Calculated properties

Co3PdCu2 in P3m1
functional: DFT (r2SCAN)
remark: doubtful: it includes the strain energy of another functional's geometry
ΔEf: 0.10 eV per atom

W4SSe6Te in Cm
functional: PET-OMat-S+D3(BJ) (machine-learned potential)
ΔEf: -0.53 eV per atom

ScTaO4 in P-4m2
functional: DFT (r2SCAN)
ΔEf: -3.34 eV per atom

AgCd2AlTe4 in Amm2
functional: MACE-MPA-0 (machine-learned potential)
ΔEf: -0.41 eV per atom

RbAu3BrICl2 in P4/mmm
functional: PET-OMat-S (machine-learned potential)
remark: doubtful: it relaxed to a cell whose proportions differ from the given one's by over 8%
ΔEf: -0.36 eV per atom

TlNa2AgO2 in I4mm
functional: MACE-MPA-0+D3(BJ) (machine-learned potential)
ΔEf: -0.94 eV per atom

Hf3Co3GeSi2 in P-6
functional: DFT-LDA
ΔEf: -0.84 eV per atom

LiHg2Al2 in P4/nmm
functional: SevenNet-l3i5 (machine-learned potential)
ΔEf: -0.03 eV per atom

SbB2N3 in C2/m
functional: PET-OMAD-S (machine-learned potential)
remark: doubtful: it includes the strain energy of another functional's geometry
ΔEf: -0.44 eV per atom

PtGeSTe in R3m
functional: PET-OMat-S (machine-learned potential)
ΔEf: -0.06 eV per atom

CaIrO3-type NaMgF3, Cmc2₁ starting structure
functional: DFT (PBEsol)
ΔEf: -3.21 eV per atom
expt.: NaMgF3 (Pnma): formation enthalpy -1716 kJ/mol (298 K)

Ba3HfSn2S9 in Cmmm
functional: DFT (PBEsol)
ΔEf: -1.29 eV per atom

Ba2TiTaO6 in P4/mmm
functional: DFT (PBE)
ΔEf: -3.05 eV per atom

VMo2N3 in P-3m1
functional: DFT (PBEsol)
ΔEf: -0.87 eV per atom

LiHTaNbO6 in R3
functional: MACE-MPA-0 (machine-learned potential)
ΔEf: -2.36 eV per atom

CdHgZnTe3 in P3m1
functional: DFT (r2SCAN)
remark: doubtful: it includes the strain energy of another functional's geometry
ΔEf: -0.43 eV per atom

Nb4CN3 in Cmmm
functional: vdW-DF
ΔEf: -1.06 eV per atom

Ni3Si5Sb in P3m1
functional: DFT-LDA
remark: doubtful: it includes the strain energy of another functional's geometry
ΔEf: -0.35 eV per atom

Y6ScInN8 in C2/m
functional: PET-OMat-S (machine-learned potential)
ΔEf: -1.54 eV per atom

LuYAl2O6 in Pmma, ordering with Pmma symmetry, 33% of pairs unlike
functional: DFT (PBEsol)
ΔEf: -3.37 eV per atom

Cd4SeTe3 in P3m1
functional: DFT (PBEsol)
ΔEf: -0.41 eV per atom

SrHg in Pm-3m
functional: PBE+D3
ΔEf: -0.52 eV per atom

PtAgCuAl in Pmmm
functional: PET-MAD-S 1.6 (machine-learned potential)
ΔEf: -0.38 eV per atom

LaNdB4C4 in P4/m
functional: MACE-MPA-0 (machine-learned potential)
ΔEf: -0.48 eV per atom

Zn2Ge in Fd-3m
functional: PET-MAD-S 1.6 (machine-learned potential)
ΔEf: 0.25 eV per atom

BaSrSb4O12 in P2/m
functional: DFT (r2SCAN)
remark: doubtful: it includes the strain energy of another functional's geometry
ΔEf: -2.13 eV per atom

SnGe2O6 in C222
functional: RPBE+D3
remark: doubtful: it includes the strain energy of another functional's geometry
ΔEf: -1.32 eV per atom

Ag3Pt in Pm-3m
functional: DFT (PBEsol)
ΔEf: 0.01 eV per atom

HfZrO4 in P-4m2
functional: DFT (PBE)
remark: doubtful: it includes the strain energy of another functional's geometry
ΔEf: -3.40 eV per atom

Mo2Ir2NiSi4 in P3m1
functional: MS2
remark: doubtful: it includes the strain energy of another functional's geometry
ΔEf: -0.05 eV per atom

CoFe in Imma
functional: DFT (PBEsol)
ΔEf: -0.01 eV per atom

Ta2AlGe in Immm
functional: DFT (PBE)
ΔEf: -0.13 eV per atom